* orthorhombic MnCu2B4 (space group Immm, #71): r2SCAN+rVV10 calculated band gap 0.00 eV
* TiSi2O6 (space group C2), +2.4% uniaxial strain along [010]: PBEsol (remark: doubtful) electron effective mass 4.60 electron masses
* cubic YAgCuPb (space group F-43m, #216): PBEsol lowest optical phonon at the zone centre (negative if imaginary) 94.92 cm⁻¹
* H2GaCl5 (space group P1): r2SCAN+D3(BJ) calculated smallest direct gap 4.926 eV
* triclinic AgAuTl2Te8 (space group P-1, #2): PBEsol density 8.336 g/cm³, mean distance to the nearest neighbour 2.825 Å, lattice constant a 6.759 Å, lattice constant b 6.862 Å, lattice constant c 8.675 Å, mean distance from the Tl site to its 6 nearest neighbours 3.072 Å
* cubic NiLiAs (space group F-43m, #216): PET-OMat-S (machine-learned potential) lowest optical phonon at the zone centre (negative if imaginary) 210.6 cm⁻¹
* orthorhombic LaZrAgN (space group Cmcm, #63), biaxially strained by +1% in the (100) plane: r2SCAN-L density of states within about 0.2 eV of the Fermi level 0.568 states/eV per atom
* C6H8B2O4 (space group P-1), +1.2% biaxial strain in the (010) plane: HSE06+D3 volume 9.0 Å³ per atom; vs observed: unstrained C6H8B2O4 (P-1): volume = 9.30 Å³/atom (293 K, diffraction)
* orthorhombic MgTiZnGa (space group Pmmm, #47): PBEsol density of states within about 0.2 eV of the Fermi level 0.457 states/eV per atom, mean Fermi velocity 4.333 10⁵ m/s, shear modulus (Hill average) 61.84 GPa, Young's modulus (Hill average) 152.1 GPa, Poisson's ratio (Hill average) 0.230, longitudinal speed of sound in a polycrystal 5.681 km/s
* rhombohedral LaLuO3 (space group R-3c, #167): MACE-MPA-0 (machine-learned potential) formation energy -3.69 eV per atom
* TaW5Nb (space group Fmm2): r2SCAN+rVV10 (remark: doubtful: it includes the strain energy of another functional's geometry) formation energy -0.05 eV per atom
* Bi2InS4I (space group C2/m), +3% biaxial strain in the (001) plane, other dimensions held: r2SCAN electron effective mass 0.40 electron masses
* cubic Laves phase PuPt2: PBEsol lattice constant a 7.601 Å, density 19.19 g/cm³, mean distance to the nearest neighbour 2.842 Å; vs observed: a = 7.652 Å (cubic Laves phase (MgCu2 type))
* Ca2NiAsO6 (space group I4/m): PBE+U calculated gap between filled and empty bands at the mesh's k-points, which can be wider than the band gap (0 if under 0.1 eV) 0.00 eV
* monoclinic TlInCl6 (space group C2, #5), biaxially strained by -3.6% in the (001) plane: PBEsol+D3(BJ) (remark: doubtful) hole mass (harmonic mean over directions) 2.087 m_e
* monoclinic Sr3Al2Cd4 (space group C2/m, #12), fixed Sr3Al2Sn4 cell: PBEsol density of states within about 0.2 eV of the Fermi level 0.535 states/eV per atom
* orthorhombic Co2Ru2NiAg (space group Amm2, #38): SevenNet-0 (machine-learned potential) volume 13.4 Å³ per atom
* tetragonal LuBiK2F8 (space group P4/mmm, #123): PBEsol+D3(BJ) calculated smallest direct gap 4.835 eV
* cubic H8As2ClF (space group F-43m, #216): vdW-DF3-opt1 volume 11.3 Å³ per atom
* BaAg2HfTeS2Se (space group P1): EV93 (remark: doubtful) hole mass (harmonic mean over directions) 0.783 m_e
* cubic PbHg3S4 (space group P-43m, #215): HSE06 formation energy -0.25 eV per atom
* rhombohedral ordered Cd0.625Mg0.375Se0.75Te0.25 (space group R3m, #160): PET-MAD-S 1.6 (machine-learned potential) bulk modulus 45 GPa
* rhombohedral Ag4CuCl5 (space group R3m, #160), biaxially strained by +1.6% in the (0001) plane: PBEsol (remark: doubtful: the gap is so narrow that the bands may be inverted) hole mass (harmonic mean over directions) 1.068 m_e
* In2Sb2Se3Te3 (space group Imm2): r2SCAN calculated band gap 0.00 eV
* zinc-blende BeO: PBEsol volume 6.9 Å³ per atom; vs observed: BeO (P63mc): volume = 6.90 Å³/atom (diffraction)
* RuPt2AgAl4 (space group Pmmm): MACE-MPA-0 (machine-learned potential) (remark: without LO-TO splitting) highest zone-center phonon 331 cm⁻¹
* CoCr2TiSe6 (space group R3): HSE06 (remark: doubtful: the run may have ended in a false, metastable or unconverged electronic or spin state) calculated band gap 0.00 eV
* orthorhombic MnFe8Pt3 (space group Pmmm, #47): WC (remark: not the ground state) density of states within about 0.4 eV of the Fermi level 1.418 states/eV per atom, spin polarisation near the Fermi level -9.21 %, largest spin moment on one atom 2.546 μB
* spinel ZnGa2O4, -0.8% [001] uniaxial strain: PBEsol+U (remark: doubtful) hole mass (harmonic mean over directions) 1.710 m_e
* orthorhombic RuSb4 (space group C2221, #20): HSE06 formation energy -0.22 eV per atom
* trigonal Cd2Zn4SeTe5 (space group P3m1, #156): PBEsol (remark: without LO-TO splitting) highest zone-center phonon 219 cm⁻¹
* cinnabar-type HgTe, -3.6% strain along [0001], no Poisson relaxation: HSE06+BSE median energy of the optical transitions 2.958 eV